{"formula": "AgAl3Y3", "sg": "C2/m", "xc": "r2SCAN meta-GGA", "E_form [eV per atom]": -0.46}
{"formula": "Ga4GeSb2Te", "sg": "I-42m", "case": "(211) facet", "xc": "r2SCAN meta-GGA", "γ_surf [J/m^2]": 0.65}
{"formula": "alpha-BiFeO3", "xc": "HSE06, on the structure from r2SCAN+U+rVV10, of the electrons alone, at long wavelengths", "linear birefringence": 0.127, "refr. index": 2.536, "experiment": "size of the birefringence 0.34 (at 550 nm, optically negative, 297 K, retardation measured on an oblique cut); BiFeO3 (R3c): refractive index 2.6 (film, at 635 nm, approximate, on quartz, grown at 700 °C, transmission)"}
{"formula": "CuLi2O8W2", "sg": "P-1", "xc": "r2SCAN+U", "phonon mean free path at 50% cumulative lattice thermal conductivity at 300 K (BTE, r2SCAN+U) [nm]": 29.5, "r2SCAN+U BTE 4ph share of heat-carrying phonon scattering at T = 300 K [%]": 11.0, "proportion of r2SCAN+U κ_lat remaining with grain-boundary scattering in 50 nm grains at 300 K [%]": 62.2}
{"formula": "CuHf3O", "sg": "Cmcm", "xc": "r2SCAN meta-GGA", "E_form [eV per atom]": -1.21}
{"formula": "Sb2AsTe", "sg": "R-3m", "xc": "r2SCAN+rVV10", "E_form [eV per atom]": 0.05}
{"formula": "Sc3Ir2Cu", "sg": "Cmmm", "xc": "r2SCAN meta-GGA", "bandwidth of hyperbolic dispersion [eV]": 0.00, "C*": 12, "CIE L*": 75, "colour coordinate a*": 5, "yellowness (b*)": 11, "plasma energy (minimum over polarisation directions) [eV]": 4.36}
{"formula": "Br2ClINb", "sg": "C2/m", "xc": "r2SCAN+rVV10", "lattice contribution to the thermal conductivity along a at 300 K (Boltzmann transport, r2SCAN functional) [W m-1 K-1]": 0.63, "lattice contribution to the thermal conductivity along b at 300 K (Boltzmann transport, r2SCAN meta-GGA) [W m-1 K-1]": 3.43, "c-axis κ_lat at 300 K from first-principles Boltzmann transport (r²SCAN) [W m-1 K-1]": 0.62, "mean free path above which phonons carry half of the heat at 300 K (Boltzmann transport, r²SCAN) [nm]": 12.7, "lattice contribution to the thermal conductivity at 300 K (directional average, single isotope per element, r2SCAN + BTE) [W m-1 K-1]": 1.57, "proportion of heat-carrying phonon scattering due to four-phonon interactions in an r2SCAN BTE calculation at 300 K [%]": 18.4}
{"formula": "CdMg2Se3", "sg": "Cc", "xc": "r2SCAN meta-GGA", "lattice contribution to the thermal conductivity along a at 300 K (Boltzmann transport, r2SCAN functional) [W m-1 K-1]": 6.23, "lattice contribution to the thermal conductivity along b at 300 K (Boltzmann transport, r2SCAN meta-GGA) [W m-1 K-1]": 5.53, "c-axis κ_lat at 300 K from first-principles Boltzmann transport (r²SCAN) [W m-1 K-1]": 6.05, "mean free path above which phonons carry half of the heat at 300 K (Boltzmann transport, r²SCAN) [nm]": 140.7, "lattice contribution to the thermal conductivity at 300 K (directional average, single isotope per element, r2SCAN + BTE) [W m-1 K-1]": 6.02, "proportion of heat-carrying phonon scattering due to four-phonon interactions in an r2SCAN BTE calculation at 300 K [%]": 14.9}
{"formula": "Ge3Te4", "sg": "Cmmm", "xc": "r2SCAN meta-GGA", "net magnetic moment μ [Bohr magnetons per atom]": 0.00}
{"formula": "Al2As3Ga", "sg": "Cc", "xc": "r2SCANh", "net magnetic moment μ [Bohr magnetons per atom]": 0.00}
{"formula": "Sr3Pd3Cd", "sg": "Cmcm", "xc": "r2SCAN meta-GGA", "r2SCAN resistivity of a square wire of width 8 nm at 300 K, including any spin-orbit correction [μΩ-cm]": 37.0, "electron momentum relaxation time at 300 K (Drude model) [fs]": 21.8, "phonon-limited resistivity at 77 K from the Ziman formula (r2SCAN, including any spin-orbit correction) [μΩ-cm]": 4.75, "unscreened plasma frequency ω_p from the r²SCAN functional [eV]": 3.18, "phonon-limited TCR at 300 K (r2SCAN, including any SOC correction) [% per K]": 0.343, "resistivity along the most resistive direction divided by that along the least resistive (r²SCAN, any spin-orbit correction included)": 1.54}
{"formula": "Ti4CN3", "sg": "R-3m", "xc": "r2SCAN meta-GGA", "E_form [eV per atom]": -1.73}
{"formula": "PdS2", "sg": "C2/c", "case": "(10-1) facet", "xc": "r2SCAN meta-GGA", "remark": "may be polar", "γ_surf [J/m^2]": 1.19}
{"formula": "GeTe4Zn2", "sg": "I-42m", "xc": "HSE06 hybrid DFT", "calculated E_gap [eV]": 1.35}
{"formula": "Sc3ZrO", "sg": "Cm", "xc": "r2SCAN meta-GGA", "crystallographic density D_x [g/cm³]": 4.19, "decomposition energy (negative if stable) [meV/atom]": 34, "E_coh per atom [eV per atom]": 5.38, "electronic density of states at the Fermi level N(E_F) [per eV per atom]": 0.59}
{"formula": "Ba2O8Sn3", "sg": "P21/m", "case": "gap: HSE06, wavelength: 589, thickness: 500", "xc": "r2SCAN with independent particles and HSE06's gap, where absorption reaches 1 per μm", "remark": "by direct transitions alone, 0.25 eV above the indirect gap", "optical absorption edge taken at α = 1 μm⁻¹ [eV]": 3.91}
{"formula": "NaGaO2", "sg": "Pna21", "xc": "r2SCAN+rVV10", "E_form [eV per atom]": -2.09}
{"formula": "Sc4Se3S2", "sg": "C2/m", "xc": "r2SCAN meta-GGA", "E_form [eV per atom]": -2.02}
{"formula": "Co2O3", "sg": "Pbcn", "xc": "DD-r2SCANH", "bandgap difference (lowest direct − fundamental, DD-r2SCANH) [eV]": 0.01}
{"formula": "CaO3Sr2", "sg": "Fddd", "xc": "HSE06 hybrid DFT", "calculated minimum direct energy gap [eV]": 4.89}
{"formula": "O15Ra5Ta4", "sg": "P-3m1", "case": "temperature: 300", "xc": "HSE06 hybrid DFT", "HSE06 BTE lattice thermal conductivity κ_L in the best-conducting direction at 300 K [W m-1 K-1]": 2.56, "isotopically pure mean κ_L at 300 K (HSE06, BTE) [W m-1 K-1]": 2.30, "fraction of the scattering of heat-carrying phonons arising from four-phonon (4ph) processes in an HSE06 Boltzmann transport calculation at 300 K [%]": 8.0, "HSE06 BTE mean free path Λ_50 at 50% thermal conductivity accumulation at 300 K [nm]": 18.0, "a-axis lattice thermal conductivity at 300 K (BTE, HSE06) [W m-1 K-1]": 2.56, "κ_ph,b (300 K, HSE06 BTE) [W m-1 K-1]": 2.56}
{"formula": "Tm2SnTe", "sg": "I41/amd", "xc": "r2SCAN+rVV10", "remark": "4f levels left out", "calculated E_gap [eV]": 0.00}
{"formula": "AlB2-type B2Ta", "sg": "P6/mmm", "xc": "revTPSS", "E_form [eV per atom]": -0.74, "experiment": "formation enthalpy -52 kcal/mol (hexagonal)"}
{"formula": "Ba4S10Zr3", "sg": "I4/mmm", "xc": "perturbation theory for the dielectric response (r2SCAN)", "clamped-ion dielectric constant ε_∞ for polaron modeling": 7.40}
{"formula": "CaO6V2", "sg": "C2/m", "xc": "Boltzmann equation in r2SCAN", "fractional contribution of intermode tunnelling to κ_ph at T = 300 K from the phonon Boltzmann equation in r2SCAN [%]": 10.70, "r2SCAN Boltzmann-transport lattice thermal conductivity anisotropy (highest/lowest direction) at 300 K": 3.55, "lattice thermal conductivity along the least conductive direction at 300 K (r2SCAN) [W m-1 K-1]": 1.91, "mean relative spectral width of the phonon modes at 300 K from Boltzmann transport theory at the r²SCAN level [%]": 3.77, "κ_l,avg (300 K, phonon BTE, r2SCAN) [W m-1 K-1]": 4.08}
{"formula": "SSeZr", "sg": "P3m1", "xc": "HSE06 hybrid DFT", "calculated E_gap [eV]": 1.17, "experiment": "SSeZr (P-3m1): band gap 1.46 eV (single crystal, n-type, approximate)"}
{"formula": "chalcopyrite P2SnZn", "sg": "I-42d", "xc": "derived from AMSET without the carriers' screening of phonons (r2SCAN's bands fitted to HSE06's, with spin-orbit coupling), and from the phonons' Boltzmann equation (r2SCAN)", "ZT_max (p-type, T = 900 K, κ_ph scaled from 300 K)": 0.45}
{"formula": "BaCl12Mn4", "sg": "Im-3", "xc": "r2SCAN+U+rVV10", "bulk elastic modulus [GPa]": 31}
{"formula": "Pb3TiO5", "sg": "Pmm2", "xc": "r2SCAN+rVV10", "crystallographic density D_x [g/cm³]": 8.68, "decomposition energy (negative if stable) [meV/atom]": 14, "E_coh per atom [eV per atom]": 5.16}
{"formula": "Ba5OS4", "sg": "I4", "xc": "HSE06 hybrid DFT", "calculated E_gap [eV]": 3.24}
{"formula": "perovskite HfS3Sr", "xc": "r2SCAN meta-GGA", "crystallographic density D_x [g/cm³]": 5.17, "decomposition energy (negative if stable) [meV/atom]": 7, "E_coh per atom [eV per atom]": 5.49}